Computed values

InN / PBE / mean atomic volume 16.0 Å³ per atom [observed: volume 15.39 Å³/atom (diffraction)]
grattarolaite (Fe₃PO₇) (R3m), neutral Cu interstitial defect (Cuᵢ), supercell of 33 atoms / PBE (remark: not the ground state; doubtful) / theoretical E_gap (HOMO-LUMO) 0.000 eV
ordered Hf₀.₅Zr₀.₅Se₂, neutral Hf-on-Zr antisite defect (HfZr) in a sheet, supercell of 24 atoms / HSE03 / ionization potential 6.06 eV
In2Al3As4P (Imm2) / r2SCAN (remark: doubtful: it includes the strain energy of another functional's geometry) / ΔH_f -0.54 eV atom⁻¹
Nb₂CN (Pmmn), (0 0 1) face, d_slab = 6.3 Å / r2SCAN (remark: doubtful: it includes the strain energy of another functional's geometry) / surface formation energy 1.88 J m-2
InAlP2 (Cm), (010) surface, 6.0 Å film / PBEsol / EA 4.43 eV
ZrSSe (Imma), Te at the Se position (TeSe), substituted fraction x = 1/8 / r2SCAN / ΔE_sub 0.88 eV
MgZnTe2 (P3m1), neutral Te vacancy (next to 4 Zn), 32-atom cell / PBE / theoretical maximum bandgap in the neighbourhood of the Fermi energy 1.010 eV / theoretical E_gap (HOMO-LUMO) 1.010 eV